## BaSrMgGa (F$\bar{4}$3m, #216)
r2SCAN meta-GGA results
ħω_p: 3.86 eV
RMS Fermi velocity: 4.46 ×10⁵ m/s
λ × ρ$_0$: 16.8 ×10⁻¹⁶ Ω m²

## CrPd$_9$In$_2$ (P4/mmm, #123)
r2SCAN meta-GGA results
indium 5p occupation number per atom: 1.9
barycentre of the filled part of the In 5p band referenced to the Fermi energy: -3.69 eV

## Ti$_5$Si$_2$Bi$_2$ (Cmce, #64)
r2SCAN meta-GGA results
lightness (L*): 73
a*: 0.00
CIELAB b* (+ yellow, − blue): 3
metric chroma C*$_{ab}$: 3

## Ca$_2$Ir$_3$O$_9$ (Im$\bar{3}$, #204)
HSE06 hybrid DFT results
computed energy gap: 0.00 eV

## Ca2Pt4Ge3Sb (P-4m2)
r2SCAN meta-GGA results
average Ca Bader charge: 1.47 e
average Pt Bader charge: -1.09 e
average Ge Bader charge: 0.33 e
average Sb Bader charge: 0.42 e

## NbPd (P4/mmm, #123)
r2SCAN meta-GGA results
shear elastic modulus: 72.1 GPa
elastic modulus: 194 GPa
Poisson's ratio: 0.34
mass density: 10.3 g/cc
bulk modulus: 205 GPa
elastic anisotropy index Aᵁ: 4.0

## LiAuBr$_4$ (P2$_1$/c, #14)
r2SCAN+rVV10 results
ΔE$_{hull}$: 0.0 meV per atom
cohesive energy (E$_{coh}$): 2.61 eV per atom
mass density: 5.49 g/cc
formation energy per atom including spin-orbit coupling: -0.722 eV per atom

## CaLa$_2$Ni$_9$ (R3m, #160)
r2SCAN meta-GGA results
shortest Ni–Ni bond length: 2.43 Å
closest Ca–Ni contact distance: 2.89 Å
closest La–Ni contact distance: 2.89 Å

## LaCu2Ga2 (I4/mmm)
r2SCAN meta-GGA results
average Bader volume of La: 22.1 Å³
average Bader volume of Cu: 16.3 Å³
average Bader volume of Ga: 18.6 Å³

## Ti$_5$Rh$_4$In (P4/mmm, #123)
r2SCAN meta-GGA results
slope of ln(magnetic moment) vs. ln(volume): 1.83
bulk modulus: 160 GPa

## Zr$_6$Ir$_7$Ga$_{16}$ (Fm$\bar{3}$m, #225)
r2SCAN meta-GGA results
mass density: 10.6 g/cc

## Ta2Nb10RuAu3 (Pmmm)
r2SCAN meta-GGA results
enthalpy of formation: -0.16 eV per atom

## LaScAu$_4$In$_2$ (R$\bar{3}$m, #166)
r2SCAN meta-GGA results
electric field gradient asymmetry η at the indium nucleus: 0.00
magnitude of e²qQ/h at the In site: 12.6 MHz
highest nuclear quadrupole resonance frequency of indium: 2.10 MHz

## Zr$_2$Ni$_2$Zn$_3$ (C2/m, #12)
r2SCAN meta-GGA results
real part of the relative permittivity at 633 nm: -2.7
Im(ε) at 633 nm: 18

## high-pressure hexagonal Li$_2$CO$_3$
HSE06 hybrid DFT results
computed energy gap: 5.79 eV
expt.: Li2CO3 (C2/c): optical gap 7.5 eV (roughly, between 7.1 and 7.6 eV by the onset's assumed shape, at 295 K, by reflection electron energy loss spectroscopy)

## Ta$_5$Al$_3$C (P6$_3$/mcm, #193)
r2SCAN meta-GGA results
V/N: 15.4 A^3/atom

## FrV2Br6 (C2/m)
r2SCAN+U+rVV10 results
V/N: 35.7 A^3/atom

## Mn21Si2C6 (R3)
r2SCAN meta-GGA results
Mn-3d N(E$_F$) per eV per Mn atom: 0.60
Si-3p N(E$_F$) per eV per Si atom: 0.20
C-2p N(E$_F$) per eV per C atom: 0.093

## Al$_2$Si$_2$O$_5$(OH)$_4$ (Cc, #9)
r2SCAN+rVV10 results
density of states effective mass of holes: 17 m0
VB effective density of states at 300 K: 1.8e+21 per cm³
energy spacing of the two uppermost valence bands: 0.00 eV

## CaRu2GeC (Cmcm)
r2SCAN meta-GGA results
remark: metallic, and in good metals electrons carry most of the heat
B/G: 2.79
longitudinal sound velocity: 5.77 km/s
shear sound velocity: 2.84 km/s
mean sound velocity v$_m$: 3.19 km/s
characteristic Debye temperature Θ: 379 K
amorphous limit of the lattice thermal conductivity: 1.0 W/(m K)

## RhCu (P4/nmm)
r2SCAN meta-GGA results
reflectance at 450 nm: 68 %
reflectance at 550 nm: 71 %
reflectance at 633 nm: 72 %
reflectance at 650 nm: 72 %

## Ta$_2$PtSe$_6$ (C2/m, #12)
r2SCAN+rVV10 results
average Bader volume of Pt: 17.2 Å³
average Bader volume of Ta: 13.7 Å³
average Bader volume of Se: 26.1 Å³

## YMnCuGe$_2$ (I$\bar{4}$m2, #119)
r2SCAN meta-GGA results
volume-normalised absorption cross-section of a small spherical particle in water over 400–700 nm: 15 μm²/μm³
volume-normalised absorption cross-section of a small spherical particle in water over 700–1350 nm: 5.8 μm²/μm³

## La2CoPdN (P4/mmm)
r2SCAN meta-GGA results
lightness (L*): 75
a*: 0.00
CIELAB b* (+ yellow, − blue): 2
metric chroma C*$_{ab}$: 2

## CaPt$_4$Ga$_6$ (P$\bar{6}$m2, #187)
r2SCAN meta-GGA results
lightness (L*): 85
a*: -1
CIELAB b* (+ yellow, − blue): 12
metric chroma C*$_{ab}$: 12

## PtPS (Pbcn)
r2SCAN+rVV10 shifted to the HSE06 gap results
computed onset–gap separation (E$_{onset}$ − E$_{gap}$): 0.21 eV
lowest photon energy with direct absorption coefficient α$_{dir}$ ≥ 10 μm⁻¹: 2.92 eV
α at 589 nm (direct transitions only): 0.00 per μm
ideal solar cell efficiency η (thickness L = 0.5 μm, direct absorption): 8.2 %

## κ-Ga$_2$O$_3$
r2SCAN+SOC results
energy separation of the spin-split valence bands: 1 meV
spin-splitting energy ΔE (CB): 0.00 meV

## SrMg$_2$Cu$_2$Sn$_2$ (R$\bar{3}$m, #166)
r2SCAN meta-GGA results
average Bader volume of Sr: 21.1 Å³
average Bader volume of Mg: 6.9 Å³
average Bader volume of Cu: 22.3 Å³
average Bader volume of Sn: 38.8 Å³

## MgTiIr$_2$ (P4/mmm, #123)
r2SCAN meta-GGA results
closest Ti–Ir contact distance: 2.64 Å
closest Mg–Ir contact distance: 2.72 Å

## TiGaSi (Cmcm, #63)
r2SCAN meta-GGA results
remark: metallic, and in good metals electrons carry most of the heat
electronic thermal conductivity LσT at 300 K (Wiedemann–Franz): 36 W/(m K)
B/G: 1.39
longitudinal sound velocity: 6.76 km/s
shear sound velocity: 4.10 km/s
mean sound velocity v$_m$: 4.53 km/s
characteristic Debye temperature Θ: 547 K
amorphous limit of the lattice thermal conductivity: 1.4 W/(m K)

## Rb2Ce2VSe6 (C2/m)
r2SCAN+rVV10 results
magnetic moment: 0.27 Bohr magnetons per atom

## C$_8$H$_{20}$BNaO$_4$ (P2$_1$2$_1$2, #18)
r2SCAN+rVV10 results
electron DOS mass m$_{de}$: 2.1 m0
effective conduction band density of states (300 K): 7.4e+19 per cm³
energy offset of the second conduction band from the first: 0.14 eV
effective hole mass: 24 m0
density of states effective mass of holes: 16 m0
VB effective density of states at 300 K: 1.6e+21 per cm³